DFT results

When CaSiO<sub>3</sub> (R-3c, no. 167) is calculated with PBEsol+D3, the calculated E<sub>gap</sub> is 3.6 eV.
When 2H-SnS2 (P-3m1) is calculated with PBE0@PBE, the calculated E<sub>gap</sub> is 2.7 eV. Experiment gives it a band gap of 2.28 eV (single crystal, p-type, halogen-free vapor transport, 5% excess sulfur).
We ran HSE06@PBE on the (001) surface of YNbO4 (P2/c) (7.9 Å film) and found that its calculated E<sub>gap</sub> is 5.6 eV. Experimentally, bulk YNbO4 (C2/c) has a band gap of 4.1 eV.
We ran DFT-LDA on a two-dimensional (2D) nanosheet of InTe (P6<sub>3</sub>/mmc, no. 194) (3-layer stack) and found that its calculated E<sub>gap</sub> is 0.6 eV. Measurements on InTe (P63/mmc) find a band gap of 1.8 eV (film, 2 layers, scanning tunnelling spectroscopy).
We ran GFN1-xTB (tight binding) on a two-dimensional (2D) nanosheet of PtZr<sub>3</sub>Se<sub>8</sub> and found that its calculated E<sub>gap</sub> is 0.3 eV.
We ran PBEsol+D3 on the (11-20) surface of rhombohedral LaGaO3 (R-3c) (8.3 Å film) and found that its calculated E<sub>gap</sub> is 2.7 eV. Experimentally, bulk LaGaO3 (Pnma) has a band gap of 4.4 eV.
When the (100) surface of TaZrN (P4/nmm) (6.2 Å film) is calculated with GGA-PBE, the calculated E<sub>gap</sub> is 0.0 eV.
When AuCsO (I4/mmm, no. 139) is calculated with HSE06@PBE, the calculated E<sub>gap</sub> is 2.6 eV.
We ran r²SCAN on a (100) slab of CuAl<sub>2</sub> (C2/m, no. 12) (6.7-Å-thick slab) and found that its calculated E<sub>gap</sub> is 0.0 eV. In the lab, bulk CuAl2 (CuAl2 type, I4/mcm) shows a band gap of 0 eV (a metal, no gap).
We ran GLLB-SC on a (10-10) slab of wurtzite CdS (14.6-Å-thick slab) and found that its calculated E<sub>gap</sub> is 2.6 eV. Experiment gives bulk CdS (P63mc) a band gap of 2.4 eV (bulk).
When a (111) slab of AuCo<sub>3</sub> (Pm-3m, no. 221) (8.4-Å-thick slab) is calculated with GGA-PBE, the calculated E<sub>gap</sub> is 0.0 eV.
When rutile GeO<sub>2</sub> is calculated with r²SCAN, the calculated E<sub>gap</sub> is 2.4 eV. In the lab, it shows a band gap of 4.6 eV (rutile).
We ran GGA-PBEsol on MgCaTe<sub>4</sub> (P2<sub>1</sub>/c, no. 14) and found that its calculated E<sub>gap</sub> is 1.4 eV.
When a (10-10) slab of SnLi<sub>2</sub>F<sub>6</sub> (P-31m, no. 162) (17.5-Å-thick slab) is calculated with RPBE, the calculated E<sub>gap</sub> is 4.4 eV.
When a (10-10) slab of wurtzite ZnSe (P6<sub>3</sub>mc, no. 186) (10.3-Å-thick slab) is calculated with HSE06@PBE, the calculated E<sub>gap</sub> is 2.7 eV. When bulk ZnSe (wurtzite, P63mc) is measured, the band gap is 2.83 eV (300 K).
We ran HSE06@PBE on a (11-20) slab of ordered In<sub>0.5</sub>Al<sub>0.5</sub>P<sub>0.5</sub>As<sub>0.5</sub> (R3m, no. 160) (8.1-Å-thick slab) and found that its calculated E<sub>gap</sub> is 1.9 eV.
When a (110) slab of cubic HgTe (F-43m, no. 216) (4.6-Å-thick slab) is calculated with GGA-PBEsol, the calculated E<sub>gap</sub> is 1.3 eV. Experimentally, bulk HgTe (F-43m) has a band gap of 0 eV (a semimetal, at an unstated temperature).
We ran DFT-LDA on a (100) slab of B19 PtTi (Pmma, no. 51) (13.7-Å-thick slab) and found that its calculated E<sub>gap</sub> is 0.0 eV.
We ran GGA-PBEsol on a (001) slab of PtSrSi (P2<sub>1</sub>3, no. 198) (6.5-Å-thick slab) and found that its calculated E<sub>gap</sub> is 0.0 eV.
We ran WC on a (110) slab of L21 InCu<sub>2</sub>Sc (4.5-Å-thick slab) and found that its calculated E<sub>gap</sub> is 0.0 eV.
When SnHfO<sub>4</sub> (P2<sub>1</sub>/m, no. 11) is calculated with PBE0@PBE, the calculated E<sub>gap</sub> is 5.1 eV.
We ran GGA-PBEsol on RuCuAl2 (P4/mmm) and found that its calculated E<sub>gap</sub> is 0.0 eV.
We ran WC on a (111)-oriented film of Fe (approximately 8 Å thick, with Ru on the outermost Fe sites) and found that its calculated E<sub>gap</sub> is 0.0 eV.
When a (11-20) slab of ZnCdPF (P-6m2, no. 187) (4.0-Å-thick slab) is calculated with DFT-LDA, the calculated E<sub>gap</sub> is 1.6 eV.
We ran HSE03 on a two-dimensional (2D) nanosheet of PtSn<sub>3</sub>S<sub>2</sub>Se<sub>6</sub> and found that its calculated E<sub>gap</sub> is 1.5 eV.
When Mg2CdZn3Se6 (P31m) is calculated with GLLB-SC, the calculated E<sub>gap</sub> is 2.8 eV.
When AlLu<sub>2</sub>Y<sub>3</sub>O<sub>9</sub> (P31m, no. 157) is calculated with PBE0@PBE, the calculated E<sub>gap</sub> is 6.8 eV.
When a two-dimensional (2D) nanosheet of 2H-WTe<sub>2</sub> (P6<sub>3</sub>/mmc, no. 194) (3-layer stack) is calculated with HSEsol, the calculated E<sub>gap</sub> is 1.3 eV. Experimentally, WTe2 (1T', 6-layer polytype) has a band gap of 0.06 eV (quantum spin Hall monolayer on bilayer graphene/6H-SiC, ARPES).
When a two-dimensional (2D) nanosheet of paraguanajuatite (Bi<sub>2</sub>Se<sub>3</sub>) (2-layer stack) is calculated with DFT-LDA, the calculated E<sub>gap</sub> is 0.5 eV. In experiments on Bi2Se3 (tetradymite-type, 2 quintuple layers, R-3m), the optical gap is 0.8 eV (few layers, film, 2 layers, optical absorption).
When Cd2MgZn7Te10 (Pm) is calculated with HSE06@PBE, the calculated E<sub>gap</sub> is 1.8 eV.
When Al<sub>3</sub>As<sub>2</sub>PO<sub>12</sub> (C2, no. 5) is calculated with HSE06@PBE, the calculated E<sub>gap</sub> is 6.0 eV.
We ran PBE0@PBE on ordered In<sub>0.5</sub>GaAl<sub>0.5</sub>O<sub>3</sub> (R3, no. 146) and found that its calculated E<sub>gap</sub> is 5.1 eV.